Simulation summary

At the sX-LDA level, TiSnPtSe6 (space group P3m1) shows a volume per atom of 22.5 Å³/atom.
At the r2SCAN level, Zn2SnSiO6 (space group R3) shows a volume per atom of 9.8 Å³/atom.
At the optB88-vdW level, GaH4InRb2 (space group Amm2, No. 38) shows a volume per atom of 22.1 Å³/atom.
According to r2SCAN, rutile SnO2 (space group P42/mnm) has a volume per atom of 12.1 Å³/atom. Measurements on SnO2 (P42/mnm) find a volume of 11.91 Å³/atom (diffraction).
According to r2SCAN, Mo4RhPt3 (space group Amm2) has a volume per atom of 15.0 Å³/atom.
According to PET-MAD-S 1.6 (machine-learned potential), ZrMo3Ge2 (space group I4mm) (remark: doubtful: it relaxed to a cell whose proportions differ from the given one's by over 8%) has a volume per atom of 16.5 Å³/atom.
According to r2SCAN, TiIrPt (space group P63/mmc) has a volume per atom of 14.9 Å³/atom.
At the PBEsol level, Ag2CdSiS4 (space group Pmn21) (-2.4% biaxial strain in the (010) plane) shows a volume per atom of 21.1 Å³/atom.
According to r2SCAN, AsCd2P3Si2 (space group C2, No. 5) has a volume per atom of 21.9 Å³/atom.
According to r2SCAN, At6Cs2K3Rb (space group Cm, No. 8) has a volume per atom of 53.8 Å³/atom.
At the HSE06 level, MoZr3 (space group Immm, No. 71) shows a volume per atom of 21.1 Å³/atom.
According to r2SCAN-L, Ba2Ca2OSb2 (space group I4/mmm, No. 139) has a volume per atom of 30.1 Å³/atom.
At the r2SCAN level, S5Ta2 (space group Cmmm, No. 65) shows a volume per atom of 24.6 Å³/atom.
At the rev-vdW-DF2 level, AuBa6Bi3Cu2 (space group Immm, No. 71) shows a volume per atom of 36.9 Å³/atom.
At the r2SCAN level, In2Rh2Sn (space group P-3m1, No. 164) shows a volume per atom of 19.1 Å³/atom.
At the r2SCAN level, AuCl (space group I41/amd, No. 141) (biaxial ε∥ = -1.5%, (001) plane) shows a volume per atom of 25.3 Å³/atom.